DFT results

Formula & Space group & System & lab value & Functional & Calculated E$_{gap}$ [eV] \\
\hline
tetragonal Ru$_2$Pb$_2$O$_5$ & No. 123 & - & - & GGA-PBE & 0.00 \\
trigonal Ga$_2$InP$_2$As & No. 156 & at 6 GPa & - & GGA-PBEsol & 0.53 \\
SmTiO2S & P4/mmm & - & - & r²SCAN & 0.00 \\
hexagonal MoSeTe & No. 186 & - & - & GW (G₀W₀@PBE) & 0.94 \\
tetragonal niobium phosphide & No. 109 & +2% biaxial strain in the (001) plane, other dimensions held & unstrained NbP (I41md): band gap = 0 eV (a metal, no gap) & GGA-PBE & 0.00 \\
tetragonal SrZrO3 & I4/mcm & - & - & PBE0@PBE & 6.35 \\
trigonal Mn$_2$ZnTe$_3$ & No. 164 & - & - & r²SCAN & 0.00 \\
chalcopyrite CdSiAs2 & I-42d & - & band gap = 1.6 eV & GGA-PBEsol & 0.58 \\